DFT results

We ran HSE06 on sulvanite Cu3NbS4 (space group P-43m) and found that its theoretical bandgap is 2.6 eV.
When trigonal Sn7Si2C3 (space group P3m1) (at 4 GPa) is calculated with HSE06, the theoretical bandgap is 0.0 eV.
When tetragonal BaSrMnZn2As2O2 (space group I4mm) (+1% biaxial strain in the (001) plane) is calculated with BEEF-vdW, the theoretical bandgap is 0.0 eV.
When tetragonal BeCN2 (space group I-42d) (+1.5% biaxial strain in the (001) plane) is calculated with r2SCAN, the theoretical bandgap is 5.0 eV.
When cubic TiCo2Ge (space group Pm-3m) is calculated with SOGGA, the theoretical bandgap is 0.0 eV.
When trigonal Hf2C (space group P-3m1) (on the lattice of Nb2C) is calculated with MS1, the theoretical bandgap is 0.0 eV.
We ran HSE06 on CdGe2O2Cl2 (space group C2/m) and found that its theoretical bandgap is 3.3 eV.
We ran PBEsol on RhAl3 (space group P63/mmc) and found that its theoretical bandgap is 0.0 eV.
We ran LDA on Ge6SSe2Te3 (space group C2/m) (at 0.5 GPa) and found that its theoretical bandgap is 0.2 eV.
In experiments on WP (Pnma), the band gap is 0 eV (a metal, no gap). We ran vdW-DF-cx on MnP-type WP (space group Pnma) and found that its theoretical bandgap is 0.0 eV.
When tetragonal La2SbSe (space group P4/mmm) is calculated with AM05, the theoretical bandgap is 0.0 eV.
When monoclinic ordered ZnSe0.2Te0.8 (space group Cm) (+3% uniaxial strain along [001]) is calculated with GW (G₀W₀@r2SCAN), the theoretical bandgap is 2.2 eV.